C7H4N2F2 (P-1): calculated and measured properties

Volume
- experiment: 11.32 Å³/atom (150 K, diffraction)
- calculated, r2SCAN+rVV10: 10.43 Å³/atom